Ca₂Sr₂Sb₂S [I4/mmm] by DFT-PBEsol (remark: without LO-TO splitting) → top optical phonon 416 cm⁻¹
Mg₃Ba₃Sb₂AsH₃ [R3] by DFT-PBEsol → static permittivity 15.6
CaZn2P [Cm] by HISS → density of states within about 0.2 eV of the Fermi level 0.231 states/eV per atom, mean Fermi velocity 7.147 10⁵ m/s
Ba2AgAuP2 [P-6m2] by r²SCAN+SOC (remark: doubtful: the average over energy may be far from the value at the Fermi level itself, and can even change the other way) → density of states within about 0.2 eV of the Fermi level 0.030 states/eV per atom
AgPbBr3 [P1] by DFT-r2SCAN → mean electronic relative permittivity 4.065, long-wavelength refractive index (mean over directions) 2.016
GeSi₂C₂Sn [P3m1] by DFT-PBEsol → volume 15.4 Å³ per atom
BaAu2PbTe4 [I222] by r²SCAN+SOC → energy of formation -0.57 eV per atom
SnMgPAs [Cc] by DFT-PBEsol → volume 26.1 Å³ per atom
magnesium metavanadate (MgV₂O₆) [C2/m], -1.6% biaxial strain in the (001) plane by DFT-r2SCAN (remark: doubtful: this method may have relaxed the cell to another structure than the given one) → lowest optical phonon at the zone centre (negative if imaginary) 111.6 cm⁻¹, mean electronic relative permittivity 3.925
In₂Sn₂Te₅ [Cm] by DFT-PBEsol → density of states within about 0.2 eV of the Fermi level 0.349 states/eV per atom
BeCd₄SeTe₄ [R3m] by DFT-HSE06 → calculated smallest direct gap 1.393 eV
Zn₂KBO₃Cl₂ [R32] by PBE0 → lowest optical phonon at the zone centre (negative if imaginary) 46.30 cm⁻¹
Na3MnH6 [R-3], -3.6% biaxial strain in the (11-20) plane by HSEsol → calculated band gap 2.33 eV
Cu2O [Pn-3m], +2.25% uniaxial strain along [111], other dimensions held by DFT-PBEsol → calculated band gap 0.49 eV [experiment: unstrained Cu2O (cuprite, Pn-3m): band gap 2.17 eV (single crystal, 1.2 K, optical absorption)]
CaKI₂Br [P1] by DFT-HSE06 → highest zone-centre vibration of the computed cell 196.3 cm⁻¹, energy of mixing from KCaBr3 and KCaI3 in the R-3 structure 6.480 meV/atom
Pt₃HfS₈ [P3̄m1], -3% biaxial strain in the (0001) plane by rVV10 → volume 19.7 Å³ per atom
NbW2RuN4 [P3m1] by DFT-PBEsol → resistivity at 300 K 50.4 μΩ cm
orthorhombic beryllium silicon nitride [Pna2₁] by HISS (remark: without LO-TO splitting) → top optical phonon 995 cm⁻¹
YSc3In2N6 [P2/m] by DFT-HSE06 → calculated band gap 1.91 eV
PdHf₃ [P4/mmm] by PET-OMat-S (machine-learned potential) → volume 20.1 Å³ per atom
Sr2ZnTe2F2 [P-4m2], +2.4% biaxial strain in the (100) plane by DFT-HSE06 → calculated band gap 2.29 eV
xenon (Xe) [P6₃/mmc] by sX-LDA (remark: without LO-TO splitting) → top optical phonon 49 cm⁻¹
Hg₂Cu₂La [Fmmm] by DFT-PBEsol → density of states within about 0.4 eV of the Fermi level 0.611 states/eV per atom, highest zone-centre vibration of the computed cell 238.8 cm⁻¹
RuTi₂ [Cmcm] by DFT-HSE06 → calculated band gap 0.00 eV